DFT results

Within r2SCAN, Lu2UO6 (P2/c) is found to have a B_0 of 163 GPa.
BiS6Sb3 (P21/m) (donors: 5, acceptors: 5, bias: 0.3) was studied in HSE06 with spin-orbit coupling, on the junction's k-mesh, where its calculated E_g of the junction material (with SOC) equals 1.54 eV.
A (111)-oriented surface of Ba2Se4Th (Pbam) was studied in r2SCAN+rVV10, where its surface energy γ equals 0.64 J/m^2.
RbCu2TaSe4 (Ama2) was studied in r2SCAN, where its volumetric mass density equals 5.45 g/cm³, its formation energy ΔE_cp relative to the most competing phases equals -10 meV per atom and its atomization energy per atom equals 4.21 eV per atom.
Sn2Te3 (R-3m) was studied in Boltzmann equation in the hybrid HSE06+D3 (remark: relaxed again to a volume 8% smaller than its try's), where its relative coherence contribution to the lattice thermal conductivity at 300 K (BTE, HSE06) equals 5.34 % and its average fractional linewidth Γ/ω at T = 300 K from the HSE06 phonon BTE equals 1.78 %.
C3N4Ti8 (C2/m) was studied in r2SCAN, for the best-conducting or the mean polarisation (remark: above a zero of ε1 at 2.30 eV that is too damped to count), where its first plasmon energy E_p (best-conducting or mean polarisation) equals 12.41 eV.
Within r2SCAN+rVV10, niobyl arsenate (NbAsO5) (C2/c) is found to have a volumetric mass density of 5.52 g/cm³, a formation energy ΔE_cp relative to the most competing phases of 45 meV per atom and an atomization energy per atom of 5.55 eV per atom.
orthorhombic disilver sulfate was studied in r2SCAN, where its volume equals 13.7 Å^3/atom. In the lab, Ag2SO4 (Fddd) shows a volume of 13.40 Å³/atom (diffraction).
PSbSnZn (Cc) was studied in Boltzmann equation in r2SCAN+rVV10, where its fraction of the phonon thermal conductivity carried by interband tunneling at 300 K (r2SCAN BTE) equals 1.00 %, its lattice thermal conductivity anisotropy κ_max/κ_min at 300 K (dispersion-corrected r2SCAN) equals 1.04, its smallest principal value of the lattice thermal conductivity tensor at 300 K from r²SCAN with van der Waals interactions equals 13.16 W/(m K), its average frequency-normalised phonon broadening at 300 K from r2SCAN including dispersion interactions equals 0.5 % and its r2SCAN BTE lattice thermal conductivity at 300 K, averaged over x, y and z equals 13.40 W/(m K).
Within r2SCAN, a (010)-oriented surface of AgCaO4P (Cmcm) is found to have a surface energy γ of 0.77 J/m^2.
Cu2Se3 (Pmma) was studied in phonons alone in r2SCAN, at 300 K, where its r2SCAN electron mean free path at 300 K equals 2.6 nm.
WC-type molybdenum monophosphide was studied in PBEsol, where its electrical resistivity due to phonon scattering at 300 K along the least resistive direction equals 8.29 μΩ-cm, its ρ_max/ρ_min over crystal directions equals 1.37, its resistivity due to phonon scattering at 77 K, calculated with Ziman's formula equals 0.88 μΩ-cm, its phonon-limited TCR at 300 K equals 0.411 % per K, its Drude transport lifetime τ_tr at T = 300 K equals 15.6 fs and its ħω_p (PBEsol) equals 5.56 eV.